Computed values

* Ag₂BeSiTe₄ (space group I4̄), (102) surface plane: HSE06, as a correction to r2SCAN+rVV10 ionisation energy calculated with HSE06 5.51 eV, electron affinity χ of the lowest-energy surface calculated with HSE06 3.70 eV
* KNdCdTe₃ (space group Cmcm), (010) surface plane: HSE06, as a correction to r2SCAN+rVV10 (remark: 4f levels left out) ionisation energy calculated with HSE06 3.95 eV, depth of the HSE06 conduction band minimum below the vacuum level 2.06 eV
* Na₃AlP₂ (space group Ibam), (010) surface plane: HSE06, as a correction to r2SCAN+rVV10 ionisation energy calculated with HSE06 3.09 eV, electron affinity χ of the lowest-energy surface calculated with HSE06 0.89 eV
* NaMnAsO₄ (space group Pnma), (010) surface plane: HSE06, as a correction to r2SCAN+rVV10 (remark: about 0.7 eV less on a face of like energy) ionisation energy calculated with HSE06 5.94 eV, electron affinity χ of the lowest-energy surface calculated with HSE06 2.44 eV
* beta-zinc oxalate, (001) surface plane: HSE06, as a correction to r2SCAN+rVV10 ionisation energy calculated with HSE06 8.85 eV, electron affinity χ of the lowest-energy surface calculated with HSE06 3.71 eV
* CsRbSn2O3 (space group R-3m), (0001) surface: HSE06, as a correction to r2SCAN+rVV10 ionisation energy calculated with HSE06 2.63 eV, depth of the HSE06 conduction band minimum below the vacuum level 1.03 eV
* calcium orthogermanate (space group Fd3̄m), (100) surface plane: HSE06, as a correction to r2SCAN+rVV10 ionisation energy calculated with HSE06 7.47 eV, electron affinity χ of the lowest-energy surface calculated with HSE06 3.27 eV
* ordered Hg₀.₇₅Cd₀.₂₅S (space group I4̄2m), (001) surface plane: HSE06, as a correction to r2SCAN+rVV10 ionisation energy calculated with HSE06 6.00 eV, depth of the HSE06 conduction band minimum below the vacuum level 5.18 eV
* AgCd2InS4 (space group Cm), (010) surface: HSE06, as a correction to r2SCAN+rVV10 (remark: about 0.8 eV less on a face of like energy) ionisation energy calculated with HSE06 6.06 eV, electron affinity χ of the lowest-energy surface calculated with HSE06 4.73 eV
* ordered CdTe₀.₅Se₀.₂₅S₀.₂₅ (space group I4̄), (110) surface plane, against: CdTe: HSE06, as a correction to r2SCAN+rVV10 ionisation energy calculated with HSE06 5.99 eV, depth of the HSE06 conduction band minimum below the vacuum level 4.44 eV
* CuFe(NO)(CN)5 (space group I4mm), (110) surface: HSE06, as a correction to r2SCAN+rVV10 (remark: a learned potential puts a cut that couldn't be used 0.14 J/m² lower) ionisation energy calculated with HSE06 10.53 eV, electron affinity χ of the lowest-energy surface calculated with HSE06 6.60 eV
* NdCoH₆ (space group R3̄m), (011̄2) surface plane: HSE06, as a correction to r2SCAN+rVV10 (remark: 4f levels left out) ionisation energy calculated with HSE06 6.55 eV, depth of the HSE06 conduction band minimum below the vacuum level 3.84 eV
* Mg3MoO6 (space group R-3), (11-20) surface: HSE06, as a correction to r2SCAN+rVV10 (remark: from the mean of two faces 0.6 eV apart; about 0.7 eV less on a face of like energy) ionisation energy calculated with HSE06 7.54 eV, depth of the HSE06 conduction band minimum below the vacuum level 3.70 eV
* CrGeSbO6 (space group P42nm), (110) surface: HSE06, as a correction to r2SCAN+U+rVV10 ionisation energy calculated with HSE06 8.78 eV, electron affinity χ of the lowest-energy surface calculated with HSE06 4.98 eV
* DySeF (space group P4/nmm), (001) surface plane: HSE06, as a correction to r2SCAN+rVV10 (remark: 4f levels left out) ionisation energy calculated with HSE06 6.60 eV, electron affinity χ of the lowest-energy surface calculated with HSE06 5.01 eV
* SrBi₂Te₄ (space group R3̄m), (0001) surface plane: HSE06, as a correction to r2SCAN+rVV10 ionisation energy calculated with HSE06 5.48 eV, depth of the HSE06 conduction band minimum below the vacuum level 4.36 eV
* wurtzite beryllium oxide (space group P6₃mc), (101̄0) surface plane: HSE06, as a correction to r2SCAN+rVV10 ionisation energy calculated with HSE06 8.35 eV, electron affinity χ of the lowest-energy surface calculated with HSE06 -1.27 eV [measured: BeO (P63mc): electron affinity 1.5 eV]
* LaGeS₃ (space group P2₁/c), (100) surface plane: HSE06, as a correction to r2SCAN+rVV10 ionisation energy calculated with HSE06 6.10 eV, depth of the HSE06 conduction band minimum below the vacuum level 3.25 eV
* alpha-ferric oxide, (011̄2) surface plane: HSE06, as a correction to r2SCAN+U+rVV10 (remark: about 0.8 eV less on a face of like energy) ionisation energy calculated with HSE06 6.91 eV, electron affinity χ of the lowest-energy surface calculated with HSE06 3.50 eV [measured: Fe2O3 (hematite (alpha, corundum type), R-3c): ionisation energy 6.6 eV (film, photoelectron spectroscopy); Fe2O3 (α, R-3c): electron affinity 4.5 eV]
* ordered CdSe₀.₅S₀.₅ (space group I4̄2d), (110) surface plane: HSE06, as a correction to r2SCAN+rVV10 ionisation energy calculated with HSE06 6.44 eV, electron affinity χ of the lowest-energy surface calculated with HSE06 4.59 eV
* ZnAl₂GeN₄ (space group Pmn2₁), (010) surface plane, atoms: as cut: HSE06, as a correction to r2SCAN ionisation energy calculated with HSE06 6.74 eV, depth of the HSE06 conduction band minimum below the vacuum level 2.29 eV
* Cd₂MnO₄ (space group Pbam), (101) surface plane: HSE06, as a correction to r2SCAN+rVV10 ionisation energy calculated with HSE06 6.18 eV, electron affinity χ of the lowest-energy surface calculated with HSE06 3.63 eV
* Ho₅V₂O₁₂ (space group C2/m), (112̄) surface plane: HSE06, as a correction to r2SCAN+rVV10 (remark: about 0.3 eV less on a face of like energy; the crystal distorts in a learned potential; 4f levels left out) ionisation energy calculated with HSE06 6.25 eV, depth of the HSE06 conduction band minimum below the vacuum level 4.66 eV
* KLaTe2 (space group R-3m), (10-14) surface: HSE06, as a correction to r2SCAN+rVV10 ionisation energy calculated with HSE06 5.04 eV, electron affinity χ of the lowest-energy surface calculated with HSE06 2.96 eV